Fe2Co3Pt2Ni [C2, no. 5], nickel-site lithium (LiNi), 1 of 4 replaced by DFT (PBEsol) → substitution energy 0.2 eV
ordered Mg0.2Cd0.4Hg0.4Te(010) surface [Imm2, no. 44], 9.2 Å slab by hybrid DFT (HSE06) → surface energy per unit area 0.2 J/m2
Ti2VSi3 [Amm2], neutral Si-on-Ti antisite (site 1 of 2), 36-atom cell by DFT (PBEsol) → D(E) averaged from about 0.4 eV below to about 0.4 eV above E_F 0.632 states/eV per atom
Pd8AgZn2 [Immm, no. 71] by optB88-vdW (remark: doubtful: it includes the strain energy of another functional's geometry) → E_form -0.2 eV/atom
AgCuIn2Bi2(110) surface [F222, no. 22], 9.7 Å slab by DFT (r2SCAN) → D(E) averaged from about 0.2 eV below to about 0.2 eV above E_F 0.436 states/eV per atom
SbS2, sulfur-site tellurium (TeS) (next to 1 Sb) in a sheet, 1 of 20 replaced by r2SCAN+D4 → substitution energy 0.7 eV
Ta4FeRh [P4/mcc, no. 124] by SevenNet-0 (machine-learned potential) → bulk elastic modulus 231 GPa
La2ZnO2 [I4/mmm, no. 139], neutral oxygen monovacancy (VO), 25-atom supercell by DFT (r2SCAN) → mean radial shift ⟨Δr⟩ of the defect's first neighbours (negative if inward) 0.094 angstrom, largest displacement of a host atom 0.127 angstrom
Cu2HgGeSe2Te2 [Fmm2, no. 42], neutral germanium monovacancy (VGe), 32-atom supercell by HSE12s → D(E) averaged from about 0.4 eV below to about 0.4 eV above E_F 0.365 states/eV per atom
MoWSi2Ge2 [Cmmm] by optPBE-vdW → D(E) averaged from about 0.4 eV below to about 0.4 eV above E_F 0.188 states/eV per atom
BaY2S3(10-10) surface [P-3m1, no. 164], 10.3 Å slab by DFT (r2SCAN) → workfunction 3.6 eV
Cd4HgS3Te2 [Cm], P substituting for Te (site 1 of 2), 1 in 6 by DFT (PBEsol) → theoretical HOMO-LUMO gap 0.000 eV
Sr2BiI(11-20) surface [R-3m, no. 166], 4.9 Å slab by PET-MAD-S 1.6 (machine-learned potential) → surface energy per unit area 0.5 J/m2
RuAl8(101) surface [I4/mmm, no. 139], 14.2 Å slab by PET-OMat-S (machine-learned potential) → surface energy per unit area 1.0 J/m2
Nb3VGa2C2(11-20) surface [P3m1, no. 156], 7.7 Å slab by mBEEF (remark: doubtful: it includes the strain energy of another functional's geometry) → surface energy per unit area 2.4 J/m2
HfNbCoSi2 [C2/m, no. 12], silicon-site zinc (ZnSi) (next to 3 Co, 4 Hf, 1 Nb and 1 Si), 1 of 12 replaced by DFT (PBEsol) → substitution energy 2.0 eV
Li3Ba2TaN4 [C2/c], (001) surface, 19.2 Å film by DFT (r2SCAN) → electron affinity 1.1 eV
Zr5Si4 [P6_3/mcm, no. 193], silicon-site germanium (GeSi) (13-fold site), 1 of 16 replaced by hybrid DFT (HSE06) → D(E) averaged from about 0.4 eV below to about 0.4 eV above E_F 0.379 states/eV per atom
ScCoFeGe2(100) surface [I-4m2, no. 119], 7.7 Å slab by hybrid DFT (HSE06) → D(E) averaged from about 0.2 eV below to about 0.2 eV above E_F 0.270 states/eV per atom, near-E_F spin polarization 23.15 %, highest spin moment of any atom 2.918 μB
Ta2WMo6 [C2/m], (100) surface, 12.2 Å film by r2SCAN+SOC → workfunction 3.9 eV
Y3NiIn2Ga3 [P-62m], (10-10) surface, 18.4 Å film by BEEF-vdW → workfunction 3.7 eV
molybdenum mononitride [P31c, no. 159], molybdenum-site zirconium (ZrMo) (site 1 of 2), 1 of 16 replaced by MS0 (remark: doubtful: it includes the strain energy of another functional's geometry) → substitution energy -2.0 eV
UPtAl [P-62m, no. 189] by DFT (PBEsol) → total magnetic moment per atom 0.7 μB/atom; vs experimental value: saturation moment per atom = 0.46 μB (magnetisation along the easy c axis)
Ti3Pt2NiGe3 [P3m1], (11-20) surface, 4.1 Å film by DFT (LDA) → valence band maximum below the vacuum level 4.3 eV
tetragonal dichromium boride, boron-site sulfur (SB), 1 of 8 replaced by DFT (r2SCAN) → lattice parameter along the a axis 5.146 angstrom, c 4.284 angstrom, average distance from the impurity site to the 10 nearest atoms 2.257 angstrom, volumetric strain based on volume per atom 2.410 %
NbWCo6 [P-6m2, no. 187] by DFT (PBEsol) → lattice parameter along the a axis 5.070 angstrom, c 4.066 angstrom
ordered In0.5Al0.5P0.25Sb0.75(010) surface [Cm, no. 8], 8.7 Å slab by BEEF-vdW (remark: doubtful: it includes the strain energy of another functional's geometry) → surface energy per unit area 0.5 J/m2
PdNi3 [R-3m, no. 166] by DFT (r2SCAN) → elastic stiffness c12 150.5 GPa, elastic stiffness c13 125.4 GPa, elastic stiffness c33 352.2 GPa, elastic stiffness c44 78.43 GPa, highest spin moment of any atom 0.867 μB, Poisson's ratio (Voigt–Reuss–Hill average) 0.313
Ca3SnSe4(110) surface [P4/mmm, no. 123], 11.8 Å slab by hybrid DFT (HSE06) → theoretical electronic band gap 2.0 eV
Cs2Sr2STe2 [C2/m, no. 12] by DFT (r2SCAN) → cell volume per atom 47 Å^3/atom
Ni2AuGa [P4/mmm, no. 123], neutral gold antisite on the nickel site (AuNi), vs. pure elements, 32 atoms/cell by r2SCAN+rVV10 → defect formation enthalpy ΔH_f 0.5 eV
AlB2 [P6/mmm], Au substituting for Al, 4.17% Au by hybrid DFT (HSE06) → D(E) averaged from about 0.4 eV below to about 0.4 eV above E_F 0.117 states/eV per atom